* PrY11In12S36 [Pm, no. 6]: HSE06+D3 (remark: 4f levels left out) calculated bandgap energy 3.03 eV
* brannerite-type CdV2O6: derived from HSE06, and from the study of self-trapping (r2SCAN+rVV10, with the carrier's self-interaction removed), with any spin-orbit correction calculated separation of the self-trapped hole level from the CBM (any SOC correction included in the gap) 2.97 eV
* monoclinic NaSbS2 [C2/c, no. 15]: HSE06 calculated minimum direct energy gap 1.57 eV [expt.: NaSbS2 (alloy, Fm-3m): smallest direct gap = 2.0 eV (film, optical absorption)]
* SrHf(BO3)2 [R-3, no. 148]: HSE06 calculated minimum direct energy gap 7.18 eV